Computed values

| Compound | Symmetry | System | Functional | Result | experiment |
|---|---|---|---|---|---|
| TiSi2 | P6422 | - | PET-OMat-S (machine-learned potential) | shear modulus (VRH average) 94.60 GPa; polycrystalline Young's modulus (Hill) 229.9 GPa; elastic constant C11 271.6 GPa; elastic constant C12 42.63 GPa; elastic constant C13 67.08 GPa; elastic constant C33 323.4 GPa | TiSi2 (Fddd): shear modulus = 116.9 GPa (single crystal, Hill average of Nakamura's measured elastic constants), Young's modulus = 258.9 GPa (293 K) |
| Fe₂Co₂Cu₅Au₃ | #8 | (001) plane strained biaxially by -1.5% | r2SCAN | density of electronic states g(E) within roughly 0.4 eV on either side of the Fermi level 0.527 states/eV per atom; electron spin polarization in an energy window around EF -48.55 %; maximum local spin moment 3.152 μB; E_strain 1.994 meV per atom; average in-plane stress (tensile positive) -1.663 GPa | - |
| WGaP | #5 | (001) plane strained biaxially by +1.5% | WC | density of electronic states g(E) within roughly 0.2 eV on either side of the Fermi level 0.299 states/eV per atom | - |
| ordered CuIn₀.₅Al₀.₅Se₂ | #42 | - | PBEsol | atomic volume 23 Å^3/atom | - |